Computed values

We ran r²SCAN+SOC on InGa2Al3As6 (P3m1) and found that its formation energy is -0.51 eV/atom.

We ran LDA on MgCd2S3 (P-3m1) (-1.5% equibiaxial strain in (0001)) and found that its calculated smallest direct gap is 1.204 eV.

We ran PBEsol+DMFT on WMo3 (Immm) and found that its largest lasting moment of a d shell in the paramagnet is 0.076 μB, its largest instantaneous moment of a d shell is 1.744 μB and its mass enhancement of the quasiparticles is 1.076.

We ran r²SCAN on Cs6Au2IBr3 (C2) (remark: doubtful) and found that its hole mass (harmonic mean over directions) is 1.827 m_e.

We ran PBEsol on Be4SO7 (F-43m) (remark: doubtful: two programs disagree under PBEsol) and found that its formation energy is -2.06 eV/atom.

We ran PBEsol on Y2RuSi (P4/mmm) (lattice parameters set to Y2RuAl values) and found that its resistivity from phonons at 300 K (in the basal plane) is 21.74 μΩ cm, its resistivity from phonons at 300 K (along c) is 14.25 μΩ cm, its electron-phonon coupling constant λ is 0.345 and its electrons' mean free path at 300 K is 8.325 nm.

We ran SOGGA on Ba3Se2Te (P-3m1) and found that its volume is 36.8 Å³/atom.

When Ta5MoN6 (Imm2) is calculated with PBEsol, the phonon-limited resistivity at 300 K is 20.5 μΩ cm.

When LaScPt2 (Amm2) is calculated with r²SCAN, the volume is 22.0 Å³/atom.

We ran r²SCAN on MgAgZn2 (P4/mmm) (lattice parameters set to MgPdZn2 values) (remark: without LO-TO splitting) and found that its highest zone-center phonon frequency is 296 cm-1.

We ran MACE-MPA-0 (machine-learned potential) on Ti2TaW2N5 (P3m1) (remark: without LO-TO splitting) and found that its highest zone-center phonon frequency is 546 cm-1.

We ran PET-MAD-S 1.6 (machine-learned potential) on AlSc2Hf (P4/mmm) and found that its bulk modulus is 72 GPa.

When TaNbW8Mo2 (Cm) is calculated with vdW-DF3-opt2 (remark: doubtful: it includes the strain energy of another functional's geometry), the energy of mixing from NbW4Mo and TaW4Mo in the Amm2 structure is -0.106 meV/atom.

When Ca5VO6 (C2/m) (uniaxial strain ∥ [010]: -1%) is calculated with r²SCAN (remark: not the ground state), the volume is 12.9 Å³/atom.

When WRuCu2 (Cmcm) is calculated with PET-MAD-S 1.6 (machine-learned potential), the lowest optical phonon at the zone centre (negative if imaginary) is 37.95 cm⁻¹.

We ran r²SCAN+rVV10 on A15 Mo3Al (Pm-3n) and found that its density of states within about 0.2 eV of the Fermi level is 0.441 states/eV per atom.

When Pt2AuCu5 (I4/mmm) is calculated with SOGGA, the formation energy is -0.09 eV/atom.

When ordered Ta0.25Nb0.75B (Cm) is calculated with PBEsol, the formation energy is -0.86 eV/atom.

When Ga3BP4 (P-4m2) is calculated with PBEsol, the transverse speed of sound in a polycrystal is 3.959 km/s and the elastic Debye temperature is 501.2 K.

Measurements on Ca2CuO3 (Immm) find a highest zone-centre phonon of 670 cm⁻¹ (powder, FTIR transmission). We ran PBEsol on Ca2CuO3 (Immm) (remark: without LO-TO splitting) and found that its highest zone-center phonon frequency is 655 cm-1.

When Ba2ZrTiO6 (Fm-3m) (uniaxial strain ∥ [111]: +1.5%) is calculated with PBEsol (remark: without LO-TO splitting), the highest zone-center phonon frequency is 769 cm-1.

We ran PBEsol on HfPdSi (Pnma) and found that its shear modulus (Hill average) is 102.0 GPa, its Young's modulus (Hill average) is 258.8 GPa, its Poisson's ratio (Hill average) is 0.268, its longitudinal speed of sound in a polycrystal is 5.408 km/s, its transverse speed of sound in a polycrystal is 3.044 km/s and its elastic Debye temperature is 402.4 K.

When B4Al2PSb5 (P3m1) is calculated with PBEsol, the calculated band gap is 0.00 eV.

We ran HSE06 on ScZrRuPt (F-43m) (+1% equibiaxial strain in (001)) and found that its volume is 17.3 Å³/atom.